Computed values

compound; space group; system; measured; theory; volume per atom [A^3/atom]
YAl3O6; R3; +2.25% [0001] uniaxial strain; -; PET-OMAD-S (machine-learned potential); 9.8
Sc2RuPd; P4/mmm; -; -; BEEF-vdW; 17.4
boron iodide; P63/m; external pressure of 2 GPa; BI3 (P63/m) at ambient pressure: volume = 38.48 Å³/atom (diffraction); rVV10; 32.8
Nb2CuSn; P4/mmm; -; -; LDA; 16.3
Heusler YCu2In; Fm-3m; -; volume = 17.98 Å³/atom (diffraction); PBEsol; 17.5
HfTi2PtAu2Al3; Amm2; -; -; r2SCAN+SOC; 16.9
Nb3Sb; Pm-3n; external pressure of 2 GPa; Nb3Sb (Pm-3n) at ambient pressure: volume = 18.24 Å³/atom (diffraction); LDA; 17.4
WP2; C2/m; -1.5% biaxial strain in the (100) plane; unstrained WP2 (C2/m): volume = 14.60 Å³/atom (diffraction); rMS-RPBEl; 14.3
Cu; Fm-3m; -; volume = 11.81 Å³/atom (diffraction); PBEsol; 11.3
ordered InSe0.5S0.5; R3m; -; -; PBEsol; 24.2
ScRu6P4; P-6m2; -; -; LAK; 14.0
BaAgZn2Ga; Imm2; at 1 GPa; -; HSE06; 22.8
KLi2F3; Immm; -1.6% equibiaxial strain in (010); -; HSE06; 11.4
L12-ordered Ni3Co; -; -; -; PET-OMat-S (machine-learned potential); 10.8
W5Mo4; I4/mmm; external pressure of 10 GPa; -; EAM (force field); 15.3
CaTlO6I; P312; -; -; r²SCAN; 14.1
cadmium silicon phosphide chalcopyrite; -; +1% [100] uniaxial strain; -; PBEsol; 21.0
BiAsSe; C2/m; at 1 GPa; -; r2SCAN+D3(BJ); 26.8
Cs2CrF5; P4/mmm; -; -; PBEsol; 21.0
Ba2ScZrO6; Fm-3m; -; -; TM; 14.8
Cs5AgCl4; I4/mmm; -; -; r²SCAN; 44.9
CaIn2Te4; Cccm; -; -; r²SCAN; 34.9
RhB2; Pmmn; -; -; PBEsol; 9.1
InAlO3; R3m; -; -; SevenNet-0+D3(BJ) (machine-learned potential); 11.1
half-Heusler HfPtGe; F-43m; -; -; r²SCAN; 19.3
Ni4Au; C2/m; -; -; r²SCAN; 12.3
Hg3Zn3S4Te2; Cm; -; -; PBEsol; 25.0
nickel(II) oxide; P42/mmc; -; NiO (Fm-3m): volume = 9.11 Å³/atom (diffraction); rev-vdW-DF2; 9.8
InGa6P7; R3m; -; -; PET-OMAD-S (machine-learned potential); 20.8
BaTaNbO6; Cm; -; -; PBEsol; 15.5
InGa3Al3As7; R3m; -; -; PBEsol; 23.5
Ba2N2H; C2/c; -1% biaxial strain in the (001) plane; -; r2SCAN+SOC; 20.5